DFT results

SevenNet-0 (machine-learned potential) predicts that BaSrCa2Sb2O (space group I4mm) (-3.6% biaxial strain in the (001) plane, other dimensions held) (remark: without LO-TO splitting) has a maximum zone-center phonon frequency (no LO-TO splitting) of 250 cm-1.

rVV10 predicts that tetragonal Nb2Si2Zr (space group P4/mbm) has a DOS near EF (about ±0.2 eV) of 0.271 states/eV per atom.

PET-MAD-S 1.6 (machine-learned potential) gives Zr2Se (space group P63/mmc) (+1.5% biaxial strain in the (11-20) plane) a lowest Γ-point phonon frequency excluding acoustic modes (imaginary reported as negative) of 65.67 cm-1.

r²SCAN predicts that trigonal AlAs2In5P4 (space group P3m1) (using the In5AlP4Sb2 cell parameters) (remark: without LO-TO splitting) has a maximum zone-center phonon frequency (no LO-TO splitting) of 400 cm-1.

r²SCAN gives rhombohedral BeS4Zn3 (space group R3m) (+0.8% uniaxial deformation along [1-100]) a strain energy of 0.378 meV atom⁻¹ and a uniaxial stress (+ tensile, − compressive) of 0.828 GPa.

GGA-PBEsol gives monoclinic Hf7O4Zr (space group Cm) a heat of formation of -1.83 eV atom⁻¹.

HSE gives beta-Li3Sb an average volume per atom of 17.3 Å³ per atom. Measurements on it find a volume of 17.64 Å³/atom (diffraction).

GGA-PBEsol predicts that SnHfSi2O8 (space group C2/m) has an electron effective mass m* of 0.40 m₀.

r²SCAN gives trigonal Hf3PtS3Se5 (space group P3m1) ((0001) plane strained biaxially by +1%) a computed Eg of 0.55 eV.

r2SCAN+rVV10 predicts that CdGa2S3Se (space group P1) has an electron effective mass m* of 0.22 m₀.

HISS predicts that orthorhombic Al3InP4 (space group Pmm2) has a lowest Γ-point phonon frequency excluding acoustic modes (imaginary reported as negative) of 91.34 cm-1.

optB88-vdW gives tetragonal AlKSe2 (space group I4/mcm) (remark: doubtful) an orientationally averaged effective hole mass (harmonic average) of 0.789 m₀.

AM05 gives rhombohedral CsLi2P (space group R-3m) an electron effective mass m* of 0.26 m₀.

M06-2X gives monoclinic BaCl3S3Sr2Tl3 (space group Cm) a computed Eg of 5.39 eV.

HSE predicts that FeCr2S4 (space group C2/m) (at 6 GPa) has a computed Eg of 0.00 eV.

r²SCAN gives cubic O8TiZr3 (space group P-43m) ((001) plane strained biaxially by +0.8%) (remark: without LO-TO splitting) a maximum zone-center phonon frequency (no LO-TO splitting) of 737 cm-1.